* InS in P63/mmc, 2D sheet, 4 monolayers: PBE+D3(BJ) electron affinity (EA) 4.8 eV
* Sn3SiS4Se4 in P1: PBEsol+D3 average electron effective mass 0.30 m_e
* ordered Sn0.5Si0.5O2 in Pnc2: r2SCAN meta-GGA average electron effective mass 0.29 m_e
* 3C-AlN, (110) surface, t_film = 10.8 Å: RPBE calculated minimum vertical band gap 2.644 eV [measured: AlN (F-43m): smallest direct gap 5.93 eV (film, spectroscopic ellipsometry)]
* NbPb2ScO6 in Amm2, neutral interstitial Nb (Nb_i), supercell of 30 atoms: DFT-LDA calculated largest energy gap near the Fermi level 0.348 eV, calculated ε(lowest unoccupied) − ε(highest occupied) 0.000 eV [measured: undoped NbPb2ScO6 (alloy, Pm-3m): band gap 3.2 eV (optical absorption edge)]
* AgSrSeF in P4/nmm, (100) surface, t_film = 6.3 Å: HSE06@PBE calculated minimum vertical band gap 1.435 eV
* zincblende GaAs, (110) surface, t_film = 16.0 Å: HSE06@PBE ionization potential (IP) 5.2 eV [measured: ionisation energy 5.4 eV (single crystal, (110) face, cleaved surface, photoelectric yield spectra)]
* Nb2SiN in Amm2: r2SCAN meta-GGA ΔEf -0.5 eV atom⁻¹
* corundum-type In2O3 in R-3c, (0001) surface, 7.4 Å film: PBE0@PBE calculated electronic band gap 3.6 eV [measured: bulk In2O3 (corundum (α), R-3c): optical gap 3.7 eV]
* NiLaC2 in Amm2: DFT (PBE) a-axis length 4.004 Å, cell length b 4.566 Å, c-axis lattice parameter 6.131 Å [measured: a = 3.957, b = 4.561, c = 6.199 Å (orthorhombic CeNiC2 type, 300 K, neutron powder diffraction, on the paper's own axes)]
* ordered Zr0.5Ti0.5Si2 in Amm2, (010) surface, t_film = 7.2 Å: DFT (PBE) DOS within ~0.2 eV of EF 0.626 states/eV per atom
* Rb3As5O9 in P31m, neutral Rb vacancy (VRb), supercell of 34 atoms: DFT (PBE) calculated largest energy gap near the Fermi level 3.157 eV, calculated ε(lowest unoccupied) − ε(highest occupied) 0.000 eV
* HfGeO4 in P2/c, (001) surface, t_film = 7.4 Å: WC (remark: doubtful: it includes the strain energy of another functional's geometry) surface energy γ 1.3 J m-2
* Pb2ZrTiO6 in Amm2, neutral O vacancy (next to 2 Zr), 30-atom cell: DFT (PBE) calculated largest energy gap near the Fermi level 0.847 eV, calculated ε(lowest unoccupied) − ε(highest occupied) 0.516 eV
* CdHgZnTe3 in Imm2, (010) surface, 9.0 Å film: DFT (PBE) electron affinity (EA) 3.9 eV
* PdSe in P63/mmc, (11-20) surface, t_film = 3.9 Å: MS2 (remark: doubtful: it includes the strain energy of another functional's geometry) surface energy γ 0.5 J m-2
* RbKTiCl6 in F-43m, Sb substituting for Ti, 1 in 4: WC calculated largest energy gap near the Fermi level 1.222 eV, calculated ε(lowest unoccupied) − ε(highest occupied) 0.153 eV
* eta-Zn2Mg in P63/mmc, (10-10) surface, t_film = 8.9 Å: r2SCAN meta-GGA nearest-neighbor distance averaged over all atoms 2.686 Å, geometric slab thickness excluding atomic radii 7.763 Å, minimum distance between any two atoms 2.469 Å
* NiAs-type CrTe in P63/mmc: DFT (PBEsol) a-axis length 4.037 Å, c-axis lattice parameter 5.929 Å, density ρ 7.128 g/cc, nearest-neighbor distance averaged over all atoms 2.762 Å, minimum distance between any two atoms 2.762 Å [measured: a = 3.98, c = 6.21 Å (NiAs type (B8))]
* rocksalt BaSe, (110) surface, t_film = 4.7 Å: PBE+D3 (remark: doubtful: it includes the strain energy of another functional's geometry) surface energy γ 0.6 J m-2
* ordered Mg0.5Cd0.5Te in P-4m2, neutral antisite Cd on the Mg sublattice (CdMg), supercell size: 32 atoms, reference: pure elements: PET-OMat-S+D3(BJ) (machine-learned potential) E_form 0.9 eV
* GeSi2 in P3m1: DFT (PBEsol) ΔEf 0.0 eV atom⁻¹
* AlGaInP3 in Cm, (010) surface, t_film = 6.0 Å: LAK (remark: doubtful: it includes the strain energy of another functional's geometry) surface energy γ 0.9 J m-2
* ordered Cd0.5Zn0.5Te in P-4m2, In substituting for Zn (InZn), 12.5% In doping, -2% biaxial strain in the (001) plane: PBEsol+D3 (remark: doubtful) total spin moment ms of the cell 0.000 Bohr magnetons, maximum atom-resolved spin moment 0.000 Bohr magnetons
* rocksalt YAs in Fm-3m, (001) surface, t_film = 5.7 Å: WC DOS within ~0.2 eV of EF 0.045 states/eV per atom
* Al2Mg, slab cut parallel to the (0001) plane, approx. thickness: 7 Å, orientation: {111} (parent cubic basis), substitution: Tl for outermost Al: LDA+SOC DOS within ~0.2 eV of EF 0.438 states/eV per atom
* ordered Hf0.5Zr0.5O2 in Pc, (010) surface, t_film = 10.5 Å: rev-vdW-DF2 electron affinity (EA) 3.4 eV
* ordered Hf0.5Ti0.5O2 in Pmc21, neutral interstitial O (O_i), supercell size: 24 atoms, reference: pure elements: r²SCAN+rVV10 (remark: doubtful: it includes the strain energy of another functional's geometry) E_form 0.6 eV
* TiNaKO3 in C2/c, neutral K vacancy (VK), supercell of 36 atoms: DFT (PBEsol) total spin moment ms of the cell 0.998 Bohr magnetons, maximum atom-resolved spin moment 0.075 Bohr magnetons
* 3R-MoSSe, 2D sheet, 4 monolayers: PET-OMat-S+D3(BJ) (machine-learned potential) energy of cleavage 0.6 J m-2
* IrAuAg2 in Pmm2, neutral Ir vacancy, 32-atom cell, from the pure elements: PET-MAD-S 1.6 (machine-learned potential) E_form 0.1 eV
* ordered Hf0.25Ti0.75N in Cmmm, neutral N vacancy (VN) (next to 1 Hf and 5 Ti), supercell of 32 atoms: LAK DOS within ~0.4 eV of EF 0.388 states/eV per atom